Simulation summary

Calculations on Ga3SbN4 (space group Amm2, no. 38) with DFT (PBE) (remark: doubtful: it includes the strain energy of another functional's geometry) yield an E_form of 0.1 eV/atom. With revTPSS, we obtain for LaFeO3 (space group R3m) an E_form of -2.4 eV/atom. When LaFeO3 (Pnma) is measured, the formation enthalpy is -1374 kJ/mol, or -2.848 eV/atom (298 K). With DFT (PBE), we obtain for the lithium copper ruthenium sulfide LiCu3Ru2S6 (space group C2/m, no. 12) an E_form of -0.3 eV/atom. Calculations on HfNb3N4 (space group Imm2) with PET-OMat-S (machine-learned potential) yield an E_form of -1.2 eV/atom.